{"compound": "monoclinic Ga6PAs3Sb2", "space_group": "Cm, no. 8", "system": "sulfur-on-arsenic substitution (6-fold site), 16.7% S substitution", "method": "GGA-PBE", "electronic DOS in a window of about ±0.4 eV centered on the Fermi energy [states/eV per atom]": 0.330}
{"compound": "CdAl7", "space_group": "P2/m", "system": "Zn substituting for Al (site 4 of 5), 7.14% Zn", "method": "GGA-PBEsol", "electronic DOS in a window of about ±0.4 eV centered on the Fermi energy [states/eV per atom]": 0.396}
{"compound": "hexagonal ordered Hf0.5Zr0.5N", "space_group": "P-6m2, no. 187", "system": "carbon-on-nitrogen substitution, 25% C substitution", "method": "rSCAN", "electronic DOS in a window of about ±0.4 eV centered on the Fermi energy [states/eV per atom]": 0.243}
{"compound": "tetragonal AlNaSi", "space_group": "P4/nmm, no. 129", "system": "neutral sodium vacancy, 24-atom supercell", "method": "GGA-PBEsol", "electronic DOS in a window of about ±0.4 eV centered on the Fermi energy [states/eV per atom]": 0.200}
{"compound": "orthorhombic AlCuNb2", "space_group": "Pmmm, no. 47", "system": "neutral hydrogen interstitial, 32-atom supercell", "method": "MS2", "electronic DOS in a window of about ±0.4 eV centered on the Fermi energy [states/eV per atom]": 0.561}
{"compound": "orthorhombic Si3C", "space_group": "Imm2, no. 44", "system": "boron-on-silicon substitution (site 1 of 3), 3.33% B substitution", "method": "GFN1-xTB (tight binding)", "electronic DOS in a window of about ±0.4 eV centered on the Fermi energy [states/eV per atom]": 0.137}
{"compound": "rock-salt titanium(IV) carbide", "method": "RPBE", "electronic DOS in a window of about ±0.4 eV centered on the Fermi energy [states/eV per atom]": 0.154}
{"compound": "hexagonal Hg3Li", "space_group": "P6_3/mmc, no. 194", "system": "neutral lithium vacancy, (0001)-oriented, in-plane biaxial strain of +1.2%, supercell size 24 atoms", "method": "GGA-PBEsol", "electronic DOS in a window of about ±0.4 eV centered on the Fermi energy [states/eV per atom]": 0.297}
{"compound": "NaCl-type tin monophosphide", "method": "PBE+D3(BJ)", "electronic DOS in a window of about ±0.4 eV centered on the Fermi energy [states/eV per atom]": 0.338, "Voigt–Reuss–Hill shear modulus [GPa]": 44.52, "E_Hill [GPa]": 112.6, "C11 [GPa]": 179.6, "C12 [GPa]": 29.69, "C44 [GPa]": 30.96}
{"compound": "Mg2Sc", "space_group": "P63/mmc", "method": "LDA", "electronic DOS in a window of about ±0.4 eV centered on the Fermi energy [states/eV per atom]": 1.091}
{"compound": "hexagonal ordered Sn0.25Si0.75", "space_group": "P-6m2, no. 187", "system": "antimony-on-silicon substitution (next to 4 Si), substituted fraction x = 1/24", "method": "GGA-PBEsol", "electronic DOS in a window of about ±0.4 eV centered on the Fermi energy [states/eV per atom]": 0.141}
{"compound": "cubic Ga3TiN4", "space_group": "Pm-3m, no. 221", "method": "GGA-PBE", "electronic DOS in a window of about ±0.4 eV centered on the Fermi energy [states/eV per atom]": 0.275}
{"compound": "ZnSiSb2", "space_group": "R3m", "system": "Ge substituting for Si, 1 in 13", "method": "GGA-PBEsol", "electronic DOS in a window of about ±0.4 eV centered on the Fermi energy [states/eV per atom]": 0.228}
{"compound": "TiMoS4", "space_group": "P-6m2", "system": "P substituting for S (next to 3 Mo), 1 in 16", "method": "r2SCAN+D3(BJ)", "electronic DOS in a window of about ±0.4 eV centered on the Fermi energy [states/eV per atom]": 0.323}
{"compound": "monoclinic Pt2HfSe3S2Te", "space_group": "Cm, no. 8", "method": "PBE+D3(BJ)", "remark": "doubtful", "electronic DOS in a window of about ±0.4 eV centered on the Fermi energy [states/eV per atom]": 0.213}
{"compound": "orthorhombic NbTaBiGe2Sb", "space_group": "Imm2, no. 44", "method": "GGA-PBE", "electronic DOS in a window of about ±0.4 eV centered on the Fermi energy [states/eV per atom]": 0.304}
{"compound": "Ti2Ni2GeSi", "space_group": "P21/m", "method": "LDA", "electronic DOS in a window of about ±0.4 eV centered on the Fermi energy [states/eV per atom]": 0.557}
{"compound": "WMoSi4", "space_group": "Cmme", "method": "WC", "electronic DOS in a window of about ±0.4 eV centered on the Fermi energy [states/eV per atom]": 0.118}
{"compound": "Si3P4", "space_group": "I-43d", "system": "neutral Si vacancy, 28-atom cell", "method": "revTPSS", "remark": "doubtful: the average over energy may be far from the value at the Fermi level itself, and can even change the other way", "electronic DOS in a window of about ±0.4 eV centered on the Fermi energy [states/eV per atom]": 0.292}
{"compound": "tetragonal iron hemiboride (Fe2B)", "space_group": "I4/mcm, no. 140", "method": "revPBE", "electronic DOS in a window of about ±0.4 eV centered on the Fermi energy [states/eV per atom]": 0.802, "spin polarisation near the Fermi level [%]": -10.23, "maximum local spin moment [μB]": 1.812, "measured": "ordered moment 1.9 μB (tetragonal CuAl2-type, for Fe)"}
{"compound": "rhombohedral Al2CdSc4Mg", "space_group": "R-3m, no. 166", "system": "silver-on-magnesium substitution, substituted fraction x = 1/4", "method": "optB88-vdW", "electronic DOS in a window of about ±0.4 eV centered on the Fermi energy [states/eV per atom]": 0.722}
{"compound": "orthorhombic NiPt2Co", "space_group": "Pmmm, no. 47", "system": "aluminum-on-nickel substitution, 25% Al substitution", "method": "GGA-PBEsol", "electronic DOS in a window of about ±0.4 eV centered on the Fermi energy [states/eV per atom]": 1.168, "spin polarisation near the Fermi level [%]": -46.72, "total magnetization of the cell [μB]": 11.57, "maximum local spin moment [μB]": 1.908}
{"compound": "tetragonal ZrHfGe2S2", "space_group": "P4mm, no. 99", "system": "neutral hafnium vacancy, 24-atom supercell", "method": "GGA-PBEsol", "electronic DOS in a window of about ±0.4 eV centered on the Fermi energy [states/eV per atom]": 0.222}
{"compound": "orthorhombic PdPtGe2 (100) surface", "space_group": "Pmn2_1, no. 31", "system": "3.6 Å slab", "method": "GGA-PBE", "electronic DOS in a window of about ±0.4 eV centered on the Fermi energy [states/eV per atom]": 0.423}
{"compound": "tetragonal Sr5Si2Se", "space_group": "P4/mmm, no. 123", "method": "AM05", "electronic DOS in a window of about ±0.4 eV centered on the Fermi energy [states/eV per atom]": 0.620}
{"compound": "orthorhombic BiAl2Ni12Sb", "space_group": "Fmm2, no. 42", "method": "AM05", "electronic DOS in a window of about ±0.4 eV centered on the Fermi energy [states/eV per atom]": 0.794}
{"compound": "elemental silicon-II", "method": "SCC-DFTB (tight binding)", "electronic DOS in a window of about ±0.4 eV centered on the Fermi energy [states/eV per atom]": 0.403}
{"compound": "Hf2Au", "space_group": "I4/mmm", "system": "Nb substituting for Hf, 25% Nb", "method": "WC+SOC", "electronic DOS in a window of about ±0.4 eV centered on the Fermi energy [states/eV per atom]": 0.839}
{"compound": "cubic nickel monoxide (NiO)", "space_group": "Fm-3m, no. 225", "system": "copper-on-nickel substitution, 25% Cu substitution", "method": "GGA-PBE", "remark": "not the ground state; doubtful", "electronic DOS in a window of about ±0.4 eV centered on the Fermi energy [states/eV per atom]": 0.638, "total magnetization of the cell [μB]": 5.461, "maximum local spin moment [μB]": 1.471}
{"compound": "monoclinic BiSb3Te6", "space_group": "Cm, no. 8", "system": "neutral antimony vacancy (site 2 of 3), 30-atom supercell", "method": "PBE+D4", "electronic DOS in a window of about ±0.4 eV centered on the Fermi energy [states/eV per atom]": 0.309}
{"compound": "tetragonal AlW4Nb2Ta", "space_group": "P4/mmm, no. 123", "method": "r2SCAN+rVV10", "electronic DOS in a window of about ±0.4 eV centered on the Fermi energy [states/eV per atom]": 0.792}
{"compound": "AgCu2Al3", "space_group": "P2/m", "method": "r²SCAN", "electronic DOS in a window of about ±0.4 eV centered on the Fermi energy [states/eV per atom]": 0.295}